{"formula": "MgSnCS", "sg": "R3m", "case": "(11-20) surface, 5.7 Å film", "xc": "DFT-PBEsol", "remark": "doubtful: the gap is so narrow that the bands may be crossed or inverted", "calculated smallest direct gap [eV]": 0.360}
{"formula": "SnHfO4(100) surface", "sg": "Cmmm, no. 65", "case": "13.5 Å film", "xc": "LAK", "calculated smallest direct gap [eV]": 2.251}
{"formula": "SnSb2Te4", "sg": "R-3m, no. 166", "xc": "HSEsol", "calculated smallest direct gap [eV]": 0.223}
{"formula": "SiGeO4(010) surface", "sg": "Cmmm, no. 65", "case": "15.5 Å film", "xc": "DFT-PBEsol", "calculated smallest direct gap [eV]": 2.063}
{"formula": "Sr2F3Cl(11-20) surface", "sg": "R3m, no. 160", "case": "6.3 Å film", "xc": "PBE0@PBE", "calculated smallest direct gap [eV]": 6.910}
{"formula": "WSTe", "sg": "P6_3mc, no. 186", "case": "sheet, 1 layer", "xc": "DFT (LDA)", "calculated smallest direct gap [eV]": 1.651}
{"formula": "CdZn2SSe2", "sg": "Cm, no. 8", "xc": "HSE06@PBE", "calculated smallest direct gap [eV]": 1.854}
{"formula": "ZrSnN2Cl2", "sg": "C2/m, no. 12", "case": "sheet, 2 layers", "xc": "HSE06@PBE", "calculated smallest direct gap [eV]": 2.816}
{"formula": "SrSbBr", "sg": "Fdd2", "case": "(100) surface, 6.2 Å film", "xc": "PBE0@PBE", "remark": "doubtful: the cells may differ in a second way, such as a distortion that only some of them made, so their differences needn't come from the stated change", "calculated smallest direct gap [eV]": 1.277}
{"formula": "WMoO6", "sg": "Pmc2_1, no. 26", "case": "sheet, 1 layer", "xc": "DFT-PBEsol", "calculated smallest direct gap [eV]": 2.103}
{"formula": "HgSe (mercury(II) selenide)", "case": "(110) film, about 9 Å thick", "xc": "hybrid DFT (HSE06)", "calculated smallest direct gap [eV]": 1.278}
{"formula": "ScCl3", "sg": "R-3", "case": "sheet, 2 layers", "xc": "DFT (LDA)", "calculated smallest direct gap [eV]": 3.729}
{"formula": "In2TeSe", "sg": "Pmn2_1, no. 31", "xc": "DFT (LDA)", "remark": "doubtful: the gap is so narrow that the bands may be crossed or inverted", "calculated smallest direct gap [eV]": 0.135}
{"formula": "2H-molybdenum(IV) telluride", "sg": "P6_3/mmc, no. 194", "lab value": "smallest direct gap = 1.03 eV (room-temperature photoluminescence)", "xc": "DFT-PBE", "calculated smallest direct gap [eV]": 1.015}
{"formula": "Cd3ZnO4(010) surface", "sg": "C2/m, no. 12", "case": "8.2 Å film", "lab value": "bulk Cd3ZnO4 (alloy, Fm-3m): optical gap = 2.8 eV", "xc": "r2SCAN0+D4", "remark": "doubtful: the step to a band edge, which was taken from another method's bands, may not hold here", "calculated smallest direct gap [eV]": 1.734}
{"formula": "BaSrZn2O2S2", "sg": "Amm2, no. 38", "xc": "HSEsol", "calculated smallest direct gap [eV]": 3.663}
{"formula": "HfSnS4", "sg": "P2/m, no. 10", "xc": "hybrid DFT (HSE06)", "calculated smallest direct gap [eV]": 1.547}
{"formula": "In4Te2SeS", "sg": "Cm, no. 8", "xc": "hybrid DFT (HSE06)", "calculated smallest direct gap [eV]": 0.788}
{"formula": "BiSbTe3", "sg": "R3m, no. 160", "xc": "GLLB-SC", "calculated smallest direct gap [eV]": 0.315}
{"formula": "LiNO2", "sg": "Imm2", "case": "(010) surface, 12.9 Å film", "xc": "DFT-PBE", "calculated smallest direct gap [eV]": 1.894}
{"formula": "Sn4GeSeTe4", "sg": "R3m", "case": "(11-20) surface, 6.5 Å film", "xc": "WC", "calculated smallest direct gap [eV]": 0.773}
{"formula": "massicot (plumbous oxide)", "lab value": "PbO (P4/nmm): smallest direct gap = 2.84 eV (300 K, optical absorption)", "xc": "HSEsol", "calculated smallest direct gap [eV]": 3.039}
{"formula": "β-gallium sesquioxide(100) surface", "case": "6.0 Å film", "lab value": "bulk Ga2O3 (β, C2/m): smallest direct gap = 4.9 eV (ARPES)", "xc": "GLLB-SC", "calculated smallest direct gap [eV]": 4.711}
{"formula": "3C-carborundum(110) surface", "case": "4.6 Å film, hydrogen-capped", "lab value": "bulk SiC (3C, F-43m): smallest direct gap = 6.0 eV (298 K)", "xc": "DFT (LDA)", "calculated smallest direct gap [eV]": 2.764}